First-principles data

When cubic Ni7Ag (space group Fm-3m) (same cell size and shape as Pd7Ag) is calculated with DFT (r2SCAN) (remark: doubtful), the density of states within about 0.2 eV of the Fermi level is 1.496 states/eV per atom. We ran r²SCAN+D3(BJ) on RbNaZnO2 (space group C2/c) and found that its mean electron mass is 0.35 m_e. When tetragonal Mg2Sc2Cu3Zn (space group P-4m2) (same cell size and shape as Mg2Sc2Au3Zn) is calculated with HSE12s, the computed band gap is 0.00 eV. When rhombohedral silver(I) nitrate (space group R-3c) is calculated with HSE06+BSE, the binding energy of the lowest direct exciton is 1.945 eV and the energy of the lowest bright exciton is 3.083 eV. We ran optB86b-vdW on trigonal AuGeBi (space group P3m1) and found that its density of states within about 0.2 eV of the Fermi level is 0.491 states/eV per atom and its mean Fermi velocity is 10.94 10⁵ m/s. We ran DFT-PBEsol on L12 NbZn3 and found that its volume is 14.6 Å³/atom. Measurements on it find a volume of 15.22 Å³/atom (diffraction). We ran DFT (r2SCAN) on tetragonal Zr8Pt2AgAu (space group I4/mmm) (-2.4% equibiaxial strain in (100)) and found that its volume is 20.2 Å³/atom. We ran DFT-PBEsol on trigonal Mn2NiPt9 (space group P-3m1) (+0.8% equibiaxial strain in (0001)) (remark: without LO-TO splitting) and found that its top optical phonon is 217 cm-1. When In2AlN3 (space group P-3m1) (+1.6% biaxial strain in the (0001) plane) is calculated with hybrid DFT (HSE06), the computed smallest direct gap is 2.153 eV. When tetragonal LaScS2 (space group P4/mmm) is calculated with hybrid DFT (HSE06), the lowest optical phonon at the zone centre (negative if imaginary) is 100.8 cm⁻¹. We ran DFT-PBEsol on V2PdN (space group R-3m) and found that its energy of formation is -0.83 eV/atom. We ran DFT (r2SCAN) on stannite Cu2CdSnSe4 (space group I-42m) (+4.5% uniaxial strain along [001]) and found that its lattice constant a is 5.753 Å, its lattice constant c is 11.98 Å, its density is 5.644 g/cm³, its mean distance to the nearest neighbour is 2.480 Å, its shortest distance from Cd to its first shell of neighbours is 2.664 Å and its longest distance from Cd to its first shell of neighbours is 2.664 Å. Measurements on unstrained Cu2CdSnSe4 (I-42m) find a = 5.834, c = 11.404 Å (experimental column). Measurements on unstrained Cu2CdSnSe4 (tetragonal, I-42m) find a density of 5.78 g/cm³ (calculated from lattice parameters, X-ray). When triclinic Li2AlGaS3Se (space group P1) is calculated with DFT-PBEsol, the static permittivity is 7.6. When KAlSnO4 (space group I-4) is calculated with DFT-PBEsol, the static permittivity is 6.6. We ran hybrid DFT (HSE06) on orthorhombic Ga4AlP4Sb (space group Imm2) (-3% equibiaxial strain in (001)) and found that its computed smallest direct gap is 1.339 eV, its energy relative to the unstrained cell is 17.58 meV/atom and its mean in-plane stress, positive in tension is -4.438 GPa. We ran DFT-PBEsol on rhombohedral CdAlAsS (space group R3m) and found that its computed smallest direct gap is 1.181 eV. When cubic SnCoGe (space group F-43m) is calculated with DFT-PBEsol, the bulk modulus is 121 GPa. We ran DFT (r2SCAN) on monoclinic strontium gallate (space group P21/m) (same cell size and shape as SrIn2O4) (remark: without LO-TO splitting) and found that its top optical phonon is 541 cm-1. When tetragonal MgAu5As (space group P4/mmm) is calculated with r²SCAN+D3(BJ), the volume is 18.2 Å³/atom. We ran mBEEF on MgZr2Au3 (space group P4/mmm) and found that its computed band gap is 0.00 eV. When Au3Cu (space group Pm-3m) (-1% biaxial strain in the (110) plane) is calculated with hybrid DFT (HSE06), the volume is 16.2 Å³/atom. Experiment gives unstrained Au3Cu (Pm-3m) a volume of 17.07 Å³/atom (diffraction). When tetragonal GaAlPSb (space group P-4m2) (at 6 GPa) is calculated with DFT (r2SCAN), the lattice constant a is 4.002 Å, the lattice constant c is 11.35 Å, the density is 4.555 g/cm³, the mean distance to the nearest neighbour is 2.408 Å, the shortest distance from Sb to its first shell of neighbours is 2.543 Å and the longest distance from Sb to its first shell of neighbours is 2.559 Å. We ran DFT-PBEsol on orthorhombic lanthanum yttrium oxide (+2.4% equibiaxial strain in (001)) and found that its volume is 15.3 Å³/atom. When rhombohedral Li2MgHgF6 (space group R3) is calculated with DD-PBE0, the computed band gap is 7.73 eV. We ran DFT (r2SCAN) on Be2Hg2ZnS5 (space group I-4m2) (-3.6% uniaxial strain along [110], other dimensions held) and found that its lowest optical phonon at the zone centre (negative if imaginary) is 13.26 cm⁻¹, its mean electronic relative permittivity is 6.541 and its long-wavelength refractive index (mean over directions) is 2.558. We ran MACE-MPA-0 (machine-learned potential) on tetragonal Y2ZrZn (space group P4mm) and found that its lowest optical phonon at the zone centre (negative if imaginary) is 79.79 cm⁻¹. When cubic HfIn6 (space group Fm-3m) is calculated with MACE-MPA-0 (machine-learned potential), the volume is 25.4 Å³/atom. We ran DFT (r2SCAN) on orthorhombic CrMo2Co6Zn3 (space group Cmmm) (same cell size and shape as CrMo2Ir6Zn3) and found that its mean distance to the nearest neighbour is 2.584 Å and its mean distance from the Co site to its 12 nearest neighbours is 2.708 Å. When In2Ga2AlN5 (space group Imm2) is calculated with HISS, the computed band gap is 2.51 eV. When rhombohedral vanadium(III) oxide (-3% equibiaxial strain in (10-10)) is calculated with PBEsol+DMFT, the largest lasting moment of a d shell in the paramagnet is 1.037 μB, the largest instantaneous moment of a d shell is 1.864 μB and the mass enhancement of the quasiparticles is 2.837. When monoclinic ZrFePt2 (space group C2/m) is calculated with HISS, the net moment is 0.66 μB/atom. We ran TASK on monoclinic Be4SO3 (space group Cm) and found that its hole mass (harmonic mean over directions) is 0.475 m_e.